DFT results

Task: estimate the HSE06 result for a neutral Ge vacancy in La3Ga3Ge (Imm2) (35-atom cell, from the pure elements) (remark: doubtful: it includes the strain energy of another functional's geometry).
Answer: defect formation energy 2.63 eV

Task: estimate the LDA result for neutral H in an interstitial position (Hᵢ) in Mg₃MoO₆ (R3̄) (40-atom supercell, elemental reference states) (remark: doubtful: it includes the strain energy of another functional's geometry).
Answer: defect formation energy 0.20 eV

Q: What does HSE06 give for P₂Sr (P2₁/c)?
A: The calculated widest gap near the Fermi level is 1.443 eV and the calculated gap between filled and empty levels is 1.443 eV.
Experiment gives P2Sr (P21/c) a band gap of 1.3 eV (UV-vis spectroscopy).

Task: estimate the MACE-MPA-0 (machine-learned potential) result for LaYSc2O6 (Pmn21).
Answer: lowest optical phonon at the zone centre (negative if imaginary) 92.34 cm⁻¹

Q: What does PET-OMAD-S (machine-learned potential) give for As₃Sb₅Sc₁₀Se₂ (Pm)?
A: The shear modulus (Hill average) is 44.07 GPa, the Young's modulus (Hill average) is 110.8 GPa, the highest zone-centre vibration of the computed cell is 260.9 cm⁻¹, the energy of mixing from Sc5Sb4Se and Sc5As4Se in the I4/m structure is 21.57 meV/atom, the Poisson's ratio (Hill average) is 0.257 and the longitudinal speed of sound in a polycrystal is 4.995 km/s.

Q: What does optB88-vdW give for a two-dimensional crystal of Re₂SSeTe₂ (P1̄) (2L)?
A: The ionization potential is 5.10 eV.

Q: What does r²SCAN give for ordered Nb₂.₅Ta₀.₅Ge₂ (P4/m)?
A: The volume is 16.7 Å³ per atom.

Task: estimate the r²SCAN result for a (100) slab of Rh2O3(II)-type iron sesquioxide (Pbcn) (13.8 Å thick film).
Answer: density of states within about 0.2 eV of the Fermi level 0.345 states/eV per atom, spin polarisation near the Fermi level -75.46 % and largest spin moment on one atom 4.066 μB

Q: What does MACE-MPA-0 (machine-learned potential) give for a B-for-N substitution (B_N) in C₄Hf₃N₂Zr₃ (P3̄m1) (on 1 of 6 sublattice sites)?
A: The substitution energy is 3.00 eV.

Q: What does PBEsol+DMFT give for AlNTi (I4̄m2)?
A: The largest lasting moment of a d shell in the paramagnet is 0.214 μB and the largest instantaneous moment of a d shell is 1.552 μB.

Q: What does HISS give for Ge₂LaPd (Cmcm)?
A: The density of states within about 0.2 eV of the Fermi level is 0.293 states/eV per atom.

Q: What does HSE06 give for a (101̄1) slab of Bi₃Mn₂ (R3̄c) (8.5 Å thick film)?
A: The work function is 4.11 eV.

Q: What does PBEsol+SOC give for In₃O₆Sn₂Ti (C2/m)?
A: The net moment is 0.08 μB per atom.

Q: What does r²SCAN+D3(BJ) give for Mo₃S₆Se₄W₂ (Cm) (remark: doubtful)?
A: The mean electron mass is 0.68 electron masses.

Task: estimate the r²SCAN result for a Ga-for-Si substitution (Ga_Si) (site 1 of 3) in GeSi₆ (I4₁/amd) (with 1.67% gallium).
Answer: lattice constant a 3.873 Å, lattice constant c 38.32 Å, mean distance from the doped site to its 4 nearest neighbours 2.387 Å and change in volume per atom 0.191 %

Q: What does PBEsol give for a (100) slab of GeHfNi (Pnma) (6.4 Å thick film)?
A: The density of states within about 0.2 eV of the Fermi level is 0.621 states/eV per atom.